Calculated properties

BiAlCl<sub>6</sub> (bismuth aluminum chloride) in R-3; r2SCAN meta-GGA; theoretical direct gap E<sub>g</sub>,dir: 3.870 eV
copper (Cu); MACE-MPA-0 (machine-learned potential); arithmetic mean of the Voigt and Reuss shear moduli: 45.76 GPa; Young's modulus E in the Hill approximation: 122.9 GPa; elastic tensor component C<sub>11</sub>: 157.6 GPa; elastic tensor component C<sub>12</sub>: 117.4 GPa; elastic tensor component C<sub>44</sub>: 78.57 GPa; Poisson's ratio (Hill): 0.343 [measured: shear modulus 48.3 GPa (293 K, isotropic aggregate), Young's modulus 120 GPa (hard drawn), C11 168.4 GPa (fcc), C12 122.5 GPa (fcc), C44 75.39 GPa (single crystal, 300 K), Poisson's ratio 0.34 (fcc, 293 K)]
Co2Cu7 in P-31m; HSE06 hybrid DFT; net magnetization: 0.4 μB/atom
Ga<sub>2</sub>CaSe<sub>2</sub>Te<sub>2</sub> in Cccm, biaxially strained by +1.2% in the (001) plane; DFT (PBEsol); electron effective mass m*: 0.32 m_e
Ca<sub>2</sub>RuZnO<sub>6</sub> (calcium ruthenium zinc oxide) in I4/m; HSE06 hybrid DFT; max. atomic spin moment m<sub>s</sub>: 1.201 Bohr magnetons
BaNiO3 in P63mc, -1% biaxial strain in the (10-10) plane; HSE06 hybrid DFT; theoretical direct gap E<sub>g</sub>,dir: 3.012 eV
Nb-Cu-Al compound Nb<sub>3</sub>Cu<sub>2</sub>Al<sub>4</sub> in C2/m; PET-OMAD-S (machine-learned potential); enthalpy of formation: -0.2 eV per atom
chlorine (Cl) in Cmce, under 1.5 GPa; r2SCAN meta-GGA; electron effective mass m*: 3.83 m_e
Mg-Y-Ag compound MgY<sub>2</sub>Ag in I-4m2; HSE06 hybrid DFT; DOS within ~0.4 eV of E<sub>F</sub>: 0.757 states/eV per atom
YCr<sub>2</sub>AlO<sub>6</sub> (yttrium chromium aluminum oxide) in R3, R3-ordered, unlike-pair fraction 50%; TM (remark: not the ground state; doubtful: it includes the strain energy of another functional's geometry); total energy minus that of the R3 configuration in which 100% of pairs are unlike: -10.33 meV per atom
Ti-Co-Al compound Ti<sub>2</sub>Co<sub>3</sub>Al in R-3m; BEEF-vdW; minimum optical phonon frequency ω<sub>min</sub> at the Γ point (imaginary modes negative): 34.10 1/cm
Pt-Cu-Al compound Pt<sub>3</sub>CuAl<sub>4</sub> in Pmmm; r2SCAN meta-GGA (remark: doubtful: two programs disagree under PBEsol); optical constant n at 193 nm: 1.861